Calculated properties

| compound | space group | system | theory | remark | result | experiment |
|---|---|---|---|---|---|---|
| TiIrCoAl | P4mm | - | PET-OMat-S (machine-learned potential) | - | formation energy from the elements -0.74 eV per atom | - |
| TiMo2Al | P4/mmm, tetragonal | - | PET-OMAD-S (machine-learned potential) | - | second-order elastic constant C44 48.33 GPa; Poisson's ratio ν_H in the Hill approximation 0.325; polycrystalline longitudinal elastic wave velocity v_l 5.726 km/s; polycrystalline transverse sound velocity 2.914 km/s; Debye temperature derived from elastic moduli 391.6 K | - |
| ZnCu2Ge | Fm-3m, cubic | - | PET-OMat-S (machine-learned potential) | - | lowest zone-center optical phonon frequency (negative if imaginary) 91.44 cm-1 | - |
| IrRhAl2 | P3m1, trigonal | - | DFT (r2SCAN) | - | ρ_0λ averaged over transport directions 8.104 10⁻¹⁶ Ω m²; basal-plane ρλ 6.086 10⁻¹⁶ Ω m²; ρ × λ parallel to the c axis 24.06 10⁻¹⁶ Ω m²; Poisson's ratio ν_H in the Hill approximation 0.324; polycrystalline longitudinal elastic wave velocity v_l 5.184 km/s; polycrystalline transverse sound velocity 2.643 km/s | - |
| zinc-blende BeS | - | +2.4% uniaxial strain parallel to [111] | PET-MAD-S 1.6 (machine-learned potential) | - | elastic strain energy 5.074 meV per atom; σ_uniaxial (tensile > 0) 4.613 GPa | - |
| BAlSb2 | R3m, rhombohedral | - | DFT-PBEsol | - | Debye temperature derived from elastic moduli 323.4 K | - |
| MgZn3O4 | Pm-3m | - | DFT-PBEsol | - | atomic volume 9.6 A^3/atom | - |
| hexagonal GaN | - | -3% uniaxial strain parallel to [0001] | DFT-PBEsol | - | second-order elastic constant C33 379.5 GPa; second-order elastic constant C44 95.45 GPa; elastic strain energy 11.79 meV per atom; Poisson's ratio ν_H in the Hill approximation 0.279; polycrystalline longitudinal elastic wave velocity v_l 7.451 km/s; polycrystalline transverse sound velocity 4.126 km/s | GaN (P63mc): Poisson's ratio = 0.23 (biaxial strain, survey of literature data, x-ray lattice strain); unstrained GaN (P63mc): C44 = 105 GPa (single crystal, 300 K), transverse speed of sound = 4.444 km/s (single crystal, average of measured single-crystal elastic constants); unstrained GaN (wurtzite, P63mc): C33 = 390 GPa (298 K), longitudinal speed of sound = 8 km/s |
| hexagonal Li3P | P63/mmc, hexagonal | (11-20) biaxial strain, ε = -1% | DFT (r2SCAN) | - | hole effective mass (harmonic mean over directions) 0.678 m0; elastic strain energy 1.047 meV per atom; avg. in-plane stress (+ = tension) -1.099 GPa | - |
| CaSe | P63/mmc, hexagonal | - | DFT (LDA) | - | calculated bandgap energy 2.25 eV | CaSe (NaCl type, Fm-3m): band gap = 3.85 eV (single crystal, 2 K, indirect, X conduction band to Gamma valence band) |
| AlBNP | P3m1, trigonal | -1.5% uniaxial strain parallel to [1-100] | DFT-PBEsol | - | bulk elastic modulus 178 GPa | - |
| cubic BP | - | (111) biaxial strain, ε = -4.5% | DFT-PBEsol | without LO-TO splitting | highest Γ-point phonon frequency 893 cm-1 | unstrained BP (zinc blende, F-43m): highest zone-centre phonon = 794 cm⁻¹ (300 K, Raman scattering) |
| face-centered cubic Au | - | - | DFT-PBE | - | bulk elastic modulus 140 GPa | bulk modulus = 167 GPa (fcc, ultrasonic) |
| layered perovskite K2MgF4 | - | - | DFT-PBE | - | atomic volume 15.5 A^3/atom | - |
| SrGaSiH | P3m1, trigonal | (0001) biaxial strain, ε = -2% | PBE0@PBE | - | calculated direct band gap 2.513 eV | - |
| AlBP2 | P3m1, trigonal | (11-20) biaxial strain, ε = +0.5% | DFT (r2SCAN) | - | calculated direct band gap 1.524 eV | - |